| Crystal | Symmetry | Case | Theory | V/N [Å³/atom] | measured |
|---|---|---|---|---|---|
| Al$_{5}$BiP$_{4}$ (aluminum bismuth phosphide) | No. 8 | - | r2SCAN+rVV10 | 21 | - |
| Al9P | Pm | - | DFT-r2SCAN | 18 | - |
| Nb$_{7}$B$_{2}$ (niobium boride) | No. 26 | - | DFT-r2SCAN | 15 | - |
| YBi2CuO6 | Pbca | no spin | r2SCAN+rVV10 | 14 | - |
| Ce$_{2}$Co$_{3}$P$_{2}$N$_{2}$ | No. 63 | - | r2SCAN+rVV10 | 13 | - |
| copper metasilicate (CuSiO$_{3}$) | No. 83 | - | r2SCAN+U+rVV10 | 14 | CuSiO3 (R-3): volume = 15.50 Å³/atom (diffraction) |
| intermetallic Ti$_{3}$Pd$_{8}$Zn$_{2}$Sn$_{3}$ | No. 221 | - | DFT-r2SCAN | 16 | - |
| VPt | P4/mmm | - | DFT-r2SCAN | 14 | volume = 14.08 Å³/atom (diffraction) |
| K$_{2}$NaMnH$_{6}$ (potassium sodium manganese hydride) | No. 225 | - | DFT-r2SCAN | 13 | - |
| ZnFe$_{2}$GeN$_{4}$ | No. 24 | - | DFT-r2SCAN | 11 | - |
| intermetallic MgRu | No. 1 | - | DFT-r2SCAN | 16 | - |
| Ca$_{3}$CSe | No. 62 | - | DFT-r2SCAN | 24 | - |
| AgPdNbO$_{4}$ (silver palladium niobium oxide) | No. 53 | - | DFT-r2SCAN | 13 | - |
| K$_{2}$FeCrV$_{2}$O$_{9}$ | No. 11 | - | DFT-r2SCAN | 18 | - |
| VWSi$_{2}$ (vanadium tungsten silicide) | No. 107 | - | DFT-r2SCAN | 15 | - |
| Li$_{8}$PtS$_{6}$ (lithium platinum sulfide) | No. 148 | - | DFT-r2SCAN | 16 | - |
| Mn4Co3Ni | P4/mmm | - | DFT-r2SCAN | 12 | - |
| BaSm$_{2}$MnHPO$_{2}$F$_{2}$ | No. 160 | - | DFT-r2SCAN | 17 | - |
| Mn$_{2}$Co$_{2}$C (manganese cobalt carbide) | No. 123 | - | DFT-r2SCAN | 11 | - |
| Sr$_{3}$YTiO$_{6}$ (strontium yttrium titanium oxide) | No. 167 | - | r2SCANh | 14 | - |
| ScNi2ErO5 | Cmcm, orthorhombic | - | r2SCAN+U | 11 | - |
| HfZr$_{2}$O$_{6}$ (hafnium zirconium oxide) | No. 166 | - | DFT-r2SCAN | 13 | - |
| intermetallic Mn$_{4}$OsIr$_{2}$Ga | No. 119 | - | DFT-r2SCAN | 14 | - |
| TiIn$_{2}$Ge (titanium indium germanide) | No. 7 | - | DFT-r2SCAN | 22 | - |